MoOBr4 (P1) | rev-vdW-DF2 | atomic volume: 25.7 Å3/atom
MgHg2S3 (#36) | optPBE-vdW | atomic volume: 25.8 Å3/atom
Si2C3 (#8) | MACE-MPA-0 (machine-learned potential) | atomic volume: 9.8 Å3/atom
ScPtSn (P-62m) | WC | atomic volume: 19.2 Å3/atom; vs measured: ScPtSn (P-62c): volume 19.13 Å³/atom (diffraction)
wurtzite-derived Mg2SbN3 (#36) | DFT-PBEsol | atomic volume: 13.5 Å3/atom
Hf6CrPb2 (#189) | DFT-PBEsol | atomic volume: 21.0 Å3/atom
MgTaRuIr (F-43m) | PET-OMAD-S (machine-learned potential) | atomic volume: 14.9 Å3/atom
Ca3Mg4 (I4/mmm) | PET-MAD-S 1.6 (machine-learned potential) | atomic volume: 30.6 Å3/atom
HfZr7Fe2Ni2As4 (#8) | DFT-PBEsol | atomic volume: 17.1 Å3/atom
ScSbTe (#62) | PET-OMAD-S (machine-learned potential) | atomic volume: 24.5 Å3/atom
TaWSi (#46) | DFT-r2SCAN | atomic volume: 15.2 Å3/atom
LaYO3 (#187) | DFT-HSE06 | atomic volume: 20.5 Å3/atom
BaSb (#2) | PET-OMat-S (machine-learned potential) | atomic volume: 41.0 Å3/atom
CN (#58) | DFT-PBEsol | atomic volume: 6.1 Å3/atom
CsRb3Gd4Se8 (R-3m) | DFT-r2SCAN | atomic volume: 31.9 Å3/atom
Ir4Sb4SeS3 (#146) | PET-OMAD-S (machine-learned potential) | atomic volume: 18.6 Å3/atom
SnO2 (#227) | PET-OMAD-S (machine-learned potential) | atomic volume: 15.0 Å3/atom; vs measured: SnO2 (P42/mnm): volume 11.92 Å³/atom (diffraction)
Cu2HfS3 (P21/m) | DFT-PBEsol | atomic volume: 18.3 Å3/atom
TlOCl (#59) | HSE06+D3 | atomic volume: 21.3 Å3/atom
Cs2SnBr3ClI2 (#42) | DFT-HSE06 | atomic volume: 40.9 Å3/atom
Ta4Ru3RhGa2Al2 (#44) | HISS | atomic volume: 14.9 Å3/atom
La2BiSbO8 (#82) | DFT-r2SCAN | atomic volume: 14.7 Å3/atom
CaTi2Ga4 (#139) | HSE03 | atomic volume: 18.0 Å3/atom
CoIrPt4Al8 (#12) | DFT-HSE06 | atomic volume: 14.8 Å3/atom